DFT results

Mg2HgSeTe2 in I-4m2, #119, cell parameters taken from Cd2HgSeTe2 / PBEsol / B0: 35 GPa
wurtzite AlAs in P63mc, #186 / GFN1-xTB (tight binding) / B0: 67 GPa; vs measured: AlAs (zincblende, F-43m): bulk modulus 74 GPa
AlGa2PAs2 in Imm2, #44 / r2SCAN / B0: 79 GPa
B1 PbTe / PET-MAD-S 1.6 (machine-learned potential) / B0: 39 GPa; vs measured: bulk modulus 40.9 GPa (cubic, 302 K)
wurtzite AlN in P63mc, #186 / PBE / B0: 195 GPa; vs measured: bulk modulus 210 GPa (wurtzite, 300 K)
InAl2P2As in I-4m2, #119, cell parameters taken from InGa2P2As / PBEsol / B0: 77 GPa
wurtzite ZnTe in P63mc / PBE / B0: 50 GPa; vs measured: ZnTe (F-43m): bulk modulus 51 GPa
scandium indium aluminum nitride Sc2In2AlN5 in R3m, #160 / PET-OMat-S (machine-learned potential) / B0: 187 GPa